Computed values

Formula & Symmetry & System & experimental value & Method & Remark & Result \\
\hline
V$_{3}$B$_{2}$ & P4/mbm & Br replacing B, substitution level 1/12 & - & DFT-HSE06 & - & energy of substitution 5.4 eV \\
ZnAg$_{2}$AsS$_{4}$ & I-4 & Si replacing As, substitution level 1/4 & - & DFT (LDA) & doubtful: it includes the strain energy of another functional's geometry & energy of substitution -2.3 eV \\
WSrO$_{4}$ & C2/c & Re replacing W, substitution level 1/4 & - & DFT-PBEsol & - & total spin magnetic moment of the cell 1 Bohr magnetons; largest single-site spin moment (m$_{max}$) 0.390 Bohr magnetons \\
RuSrGe$_{3}$ & I4mm & (100) surface, 8.9 Å thick film & - & DFT-PBEsol & - & D(E) averaged from about 0.2 eV below to about 0.2 eV above E$_{F}$ 0.661 states/eV per atom \\
NiCo$_{7}$ & Fm-3m & - & - & PET-OMat-S (machine-learned potential) & - & formation enthalpy 0.0 eV atom⁻¹ \\
Mo$_{2}$NbTi & Fm-3m & neutral Mo vacancy defect, periodic cell with 32 atoms & - & DFT-r2SCAN & - & D(E) averaged from about 0.4 eV below to about 0.4 eV above E$_{F}$ 1.155 states/eV per atom \\
lanarkite (Pb$_{2}$SO$_{5}$) & - & - & formation enthalpy -1182 kJ/mol (lanarkite, 298 K) & DFT-HSE06 & doubtful: it includes the strain energy of another functional's geometry & formation enthalpy -1.5 eV atom⁻¹ \\
V$_{2}$Al$_{2}$O$_{7}$ & C2/c & (001) surface, 4.8 Å thick film & - & DFT-HSE06 & - & E$_{vac}$ − E$_{VBM}$ 6.9 eV \\
ZnW$_{2}$Ti$_{3}$ & - & thin film exposing the (110) face, ~9 Å thick, outermost Ti replaced by Zr & - & BLYP & - & vacuum work function 3.2 eV \\
Ni$_{3}$Ta$_{2}$ & P4/nmm & (100) surface, 7.8 Å thick film & - & DFT-PBEsol & - & D(E) averaged from about 0.2 eV below to about 0.2 eV above E$_{F}$ 0.994 states/eV per atom \\
PbBrI & Pnma & (110) surface, 10.0 Å film & - & HSEsol & - & CBM depth below vacuum 3.3 eV \\
LaF$_{3}$ & P6$_{3}$/mmc & - & volume 13.70 Å³/atom (diffraction) & DFT-HSE06 & - & atomic volume 14 Å³ per atom \\
PtCuAl6 & Pmmm & neutral Al vacancy (site 2 of 3), 32-atom cell & - & DFT-r2SCAN & - & average outward displacement of the defect's nearest neighbors -0.026 angstrom; largest displacement magnitude among host-lattice atoms 0.118 angstrom \\
InZn$_{2}$Hf$_{3}$ & - & thin film exposing the (101) face, thickness ≈ 12 Å, indexed as {301} in the underlying tetragonal cell, Ag substituted for the outermost Zn & - & DFT-PBEsol & - & avg. NN distance r$_{NN}$ 2.863 angstrom; thickness between the outermost atoms 10.85 angstrom; substituent–host nearest-neighbor distance in the film 2.896 angstrom \\
Mn$_{3}$NbTaTi & I4/mmm & - & - & DFT-PBEsol & - & net magnetization 0.0 μ_B/atom \\
CuPd$_{9}$Pt$_{2}$ & P4/mmm & Cd replacing Pd (site 4 of 4), 5.56% Cd doping & - & DFT (LDA) & - & D(E) averaged from about 0.4 eV below to about 0.4 eV above E$_{F}$ 1.381 states/eV per atom \\